{"compound": "Pb₂Sn₄Te₃Se₃", "space_group": "C2/m", "method": "DFT-r2SCAN", "formation enthalpy [eV/atom]": -0.40}
{"compound": "Rb₂AuBr", "space_group": "P4/mmm", "method": "BEEF-vdW", "formation enthalpy [eV/atom]": -1.18}
{"compound": "Pb₃HfTi₂O₉", "space_group": "P4mm", "method": "DFT-r2SCAN", "formation enthalpy [eV/atom]": -2.60}
{"compound": "Sn₄Pb", "space_group": "I4/m", "method": "PBEsol+D3(BJ)", "formation enthalpy [eV/atom]": -0.09}
{"compound": "BeLiAgGeS₄", "space_group": "I-4", "method": "DFT (LDA)", "formation enthalpy [eV/atom]": -0.75}
{"compound": "Mg3Se2Te", "space_group": "Imm2", "method": "DFT-HSE06", "formation enthalpy [eV/atom]": -1.28}
{"compound": "Zn₃Sn₂SiP₆", "space_group": "C2", "method": "r²SCAN+rVV10", "formation enthalpy [eV/atom]": -0.29}
{"compound": "Hf₂Co", "space_group": "I4/mcm", "method": "DFT (LDA)", "formation enthalpy [eV/atom]": -0.37}
{"compound": "RbCdP", "space_group": "P-6m2", "method": "DFT-PBEsol", "formation enthalpy [eV/atom]": -0.32}
{"compound": "Cu₂ZrS₃", "space_group": "C2/m", "method": "rev-vdW-DF2", "remark": "doubtful: it includes the strain energy of another functional's geometry", "formation enthalpy [eV/atom]": -0.99}
{"compound": "Li₂InAlS₂Se₂", "space_group": "P1", "method": "DFT-PBEsol", "formation enthalpy [eV/atom]": -1.04}
{"compound": "Na5Sn2", "space_group": "R-3m", "method": "DFT (LDA)", "formation enthalpy [eV/atom]": -0.18}
{"compound": "Sn₄SeTe₇", "space_group": "Cm", "method": "rVV10", "remark": "doubtful: it relaxed to a cell whose proportions differ from the given one's by over 8%", "formation enthalpy [eV/atom]": -0.09}
{"compound": "AuInS2", "space_group": "R-3m", "method": "DFT (LDA)", "formation enthalpy [eV/atom]": -0.43}
{"compound": "CdHgSeTe", "space_group": "P3m1", "method": "SCAN+rVV10", "formation enthalpy [eV/atom]": -0.32}
{"compound": "Ge₃Pb₅", "space_group": "R3m", "method": "r²SCAN+rVV10", "remark": "doubtful: it includes the strain energy of another functional's geometry", "formation enthalpy [eV/atom]": 0.31}
{"compound": "HfTiMoZn", "space_group": "F-43m", "method": "DFT-HSE06", "formation enthalpy [eV/atom]": -0.09}
{"compound": "Mg₃BeSTe₃", "space_group": "R3m", "method": "DFT-PBEsol", "formation enthalpy [eV/atom]": -0.79}
{"compound": "In₂As", "space_group": "P6₃/mmc", "method": "DFT-r2SCAN", "formation enthalpy [eV/atom]": 0.03}
{"compound": "Ga4SiO4", "space_group": "I-4", "method": "SCAN+rVV10", "formation enthalpy [eV/atom]": -1.34}
{"compound": "YZn₂", "space_group": "Imma", "lab value": "formation enthalpy -143.8 kJ/mol (powder, 298 K, zinc vapour pressure by dew point)", "method": "DFT-HSE06", "formation enthalpy [eV/atom]": -0.43}
{"compound": "In2BiAs", "space_group": "I-42d", "method": "DFT-r2SCAN", "formation enthalpy [eV/atom]": -0.22}
{"compound": "Cu₂Ag₂SnSb", "space_group": "P4mm", "method": "DFT (LDA)", "formation enthalpy [eV/atom]": 0.09}
{"compound": "TiZn3Ga3", "space_group": "R-3m", "method": "DFT-PBEsol", "formation enthalpy [eV/atom]": -0.22}